According to r²SCAN, alpha-TiCr<sub>2</sub> (ε = +1% along [111], all other strain components zero) has a calculated band gap of 0.0 eV. At the HSE12 level, MnSi4 in I4/mmm shows a calculated band gap of 0.0 eV. At the LC-ωPBE level, cubic TiSe<sub>2</sub> (titanium diselenide) in Fd-3m, no. 227 shows a calculated band gap of 3.7 eV. When TiSe2 (1T, normal state (1x1x1), P-3m1) is measured, the band gap is 0.08 eV (300 K, ARPES). According to PBEsol+DMFT, cubic Pb<sub>2</sub>MnTeO<sub>6</sub> in Fm-3m, no. 225 (remark: not the ground state) has a calculated band gap of 2.4 eV.